DFT results

We ran DFT (PBE) on a phosphorus-on-nitrogen substitution (PN) (next to 3 Al and 1 Sc) in ordered Sc₀.₅Al₀.₅N in P3m1 (1 out of 18) and found that its lattice constant a is 3.378 Å, its lattice constant c is 5.257 Å, its mean distance from the doped site to its 4 nearest neighbours is 2.383 Å and its change in volume per atom is 3.513 %. We ran DFT (PBE) on ordered Ga₀.₅Al₀.₅As in C222 and found that its lattice constant a is 5.750 Å, its lattice constant b is 17.26 Å and its lattice constant c is 5.752 Å. When a vanadium-on-tantalum substitution in ZrTaNb₂N₄ in P3m1 (1 out of 4) is calculated with DFT (PBEsol), the lattice constant a is 2.986 Å, the lattice constant c is 10.99 Å, the mean distance from the doped site to its 6 nearest neighbours is 2.155 Å and the change in volume per atom is -1.069 %. We ran DFT (r2SCAN) on B substituting for Si (next to 4 Si) in Si5C3 in P-43m (1 in 20) and found that its lattice constant a is 4.589 Å, its mean distance from the doped site to its 4 nearest neighbours is 1.921 Å and its change in volume per atom is -3.510 %. We ran rev-vdW-DF2 on MoO2Br2 in Cc and found that its lattice constant a is 15.54 Å, its lattice constant b is 3.907 Å, its lattice constant c is 7.651 Å, its density is 4.243 g/cm³, its mean distance to the nearest neighbour is 2.039 Å and its β of the conventional cell is 104.1 °. In experiments on it, a = 15.223, b = 3.906, c = 7.711 Å (295 K, on the paper's own axes). When Ge₃Si₈P in Cm (dopants close together) is calculated with DFT (PBE), the lattice constant a is 13.66 Å, the lattice constant b is 7.846 Å, the lattice constant c is 11.62 Å and the shortest distance between the two P atoms is 2.573 Å. When WMoGe₂Si₂ in Cmmm is calculated with DFT (PBE), the lattice constant a is 4.649 Å, the lattice constant b is 8.078 Å, the lattice constant c is 4.640 Å, the density is 9.171 g/cm³, the mean distance to the nearest neighbour is 2.644 Å and the shortest distance between two atoms is 2.598 Å. When a carbon-on-nitrogen substitution (CN) (site 2 of 4) in GeSi₂N₄ in P2₁/m (with 6.25% carbon) is calculated with DFT (PBE), the lattice constant a is 7.858 Å, the lattice constant b is 3.013 Å, the lattice constant c is 7.882 Å, the mean distance from the doped site to its 3 nearest neighbours is 1.825 Å and the change in volume per atom is 1.295 %.